Computed values

With rSCAN, we obtain for Pb2TiSnO6 (space group I4mm) a hole mass (harmonic mean over directions) of 0.649 m_e. Calculations on InB2N3 (space group Fmm2) with r²SCAN+rVV10 yield a hole mass (harmonic mean over directions) of 1.074 m_e. Calculations on BaSrHfPbO6 (space group Pmm2) with DFT (PBE) (remark: doubtful) yield a hole mass (harmonic mean over directions) of 1.283 m_e. With DFT (PBEsol), we obtain for Zn8S5Se3 (space group P3m1) a hole mass (harmonic mean over directions) of 0.390 m_e. Calculations on an ultrathin sheet of In6Se5S (biaxial strain ε∥ = -1%) with DFT (r2SCAN) (remark: doubtful) yield a hole mass (harmonic mean over directions) of 4.519 m_e. With DFT (PBEsol), we obtain for CdCu3SnSiO8 (space group R3m) (remark: doubtful: the gap is so narrow that the bands may be inverted) a hole mass (harmonic mean over directions) of 1.863 m_e. In the lab, WS2 (single layer, P63/mmc) shows a hole mass of 0.4 m_e (monolayer, film, 110 K, ARPES). With GLLB-SC, we obtain for WS2 (tungsten disulfide) (space group P63/mmc) a hole mass (harmonic mean over directions) of 0.649 m_e. With PBE+D4, we obtain for beta-tridymite silica (space group P63/mmc) (-2% biaxial strain parallel to (11-20)) (remark: doubtful) a hole mass (harmonic mean over directions) of 1.520 m_e. With DFT (PBEsol), we obtain for HfZr2TiO8 (space group Pm) (remark: doubtful) a hole mass (harmonic mean over directions) of 1.579 m_e. With DFT (PBE), we obtain for BeMgO2 (space group P3m1) (remark: doubtful) a hole mass (harmonic mean over directions) of 2.977 m_e. Calculations on Na2BiSbO6 (space group R3) (+1% biaxial strain parallel to (0001)) with DFT (PBE) (remark: doubtful) yield a hole mass (harmonic mean over directions) of 5.774 m_e. With DFT (PBEsol), we obtain for Li4GeCO6 (space group C2) a hole mass (harmonic mean over directions) of 2.212 m_e. Calculations on Y3TaO7 (space group Cmmm) (using the La3TaO7 cell parameters) with DFT (PBE) yield a hole mass (harmonic mean over directions) of 1.633 m_e. Calculations on Ge3N4 (space group P31c) (+4.5% biaxial strain in the (0001) plane) with DFT (PBE) (remark: doubtful) yield a hole mass (harmonic mean over directions) of 1.277 m_e. With DFT (PBEsol), we obtain for HgZnS2 (space group P2) (uniaxial [001] strain of +2.4%, laterally clamped) (remark: doubtful: the gap is so narrow that the bands may be inverted) a hole mass (harmonic mean over directions) of 0.694 m_e. With DFT (PBEsol), we obtain for HfSi2O6 (space group C222) (-1.6% biaxial strain in the (100) plane) (remark: doubtful) a hole mass (harmonic mean over directions) of 2.342 m_e. Calculations on Al4AsSb3 (space group Cm) (-0.75% biaxial strain parallel to (010)) with DFT (PBEsol) yield a hole mass (harmonic mean over directions) of 0.193 m_e, an energy relative to the unstrained cell of 1.165 meV/atom and a mean in-plane stress, positive in tension of -0.874 GPa. With DFT (PBE), we obtain for a sheet of MoSeTe (+1.2% biaxial strain in its plane) a hole mass (harmonic mean over directions) of 0.628 m_e, an energy relative to the unstrained cell of 3.465 meV/atom and a mean in-plane stress, positive in tension of 1.322 N/m. Calculations on AlSc2InN4 (space group I4/mmm) with DFT (PBE) yield a hole mass (harmonic mean over directions) of 0.488 m_e. With DFT (PBEsol), we obtain for Na2HCl (space group R-3m) a hole mass (harmonic mean over directions) of 2.041 m_e, a shear modulus (Hill average) of 13.99 GPa, a Young's modulus (Hill average) of 35.01 GPa, an elastic constant C11 of 40.34 GPa and an elastic constant C12 of 16.63 GPa. Calculations on GeSSe (space group Pc) with DFT (LDA) yield a hole mass (harmonic mean over directions) of 0.380 m_e and an energy relative to the I212121 order of 2.980 meV/atom. Calculations on Li3VO4 (space group Pmn21) with DFT (r2SCAN) (remark: doubtful) yield a hole mass (harmonic mean over directions) of 2.986 m_e. With DFT (PBE), we obtain for ScCu2GaO4 (space group P-3m1) (-3% biaxial strain parallel to (0001)) (remark: doubtful) a hole mass (harmonic mean over directions) of 0.980 m_e and an energy relative to the unstrained cell of 16.91 meV/atom. With DFT (PBEsol), we obtain for ZrSn2S6 (space group C2/m) (-1.5% biaxial strain parallel to (001)) a hole mass (harmonic mean over directions) of 1.054 m_e.